{"compound": "2H-ZnSe", "method": "PET-OMat-S (machine-learned potential)", "V/N [Å³/atom]": 23.6, "experimental value": "volume 22.39 Å³/atom (diffraction)"}
{"compound": "AgLiTa₂O₆", "space_group": "R3", "method": "DFT-PBE", "V/N [Å³/atom]": 11.9}
{"compound": "KLaZr₂O₆", "space_group": "I4̄2m", "system": "(100) plane strained biaxially by +3%", "method": "MACE-MPA-0 (machine-learned potential)", "V/N [Å³/atom]": 14.7}
{"compound": "TaNb₅N₆", "space_group": "P6̄2m", "method": "DFT (LDA)", "V/N [Å³/atom]": 10.5}
{"compound": "Al₄PAs₃", "space_group": "P4̄3m", "system": "-2% [001] uniaxial strain", "method": "DFT-PBEsol", "V/N [Å³/atom]": 22.1}
{"compound": "TiV₄Si₃", "space_group": "I4/mcm", "system": "(001) plane strained biaxially by +1.2%", "method": "DFT-r2SCAN", "V/N [Å³/atom]": 13.5}
{"compound": "Pt₃NiGe₂Si₂", "space_group": "Pm", "system": "-1.2% [001] uniaxial strain", "method": "revPBE", "V/N [Å³/atom]": 15.7}
{"compound": "CdHg₂ZnTe₄", "space_group": "Pmm2", "system": "-1.2% [001] uniaxial strain", "method": "DFT-PBE", "V/N [Å³/atom]": 34.7}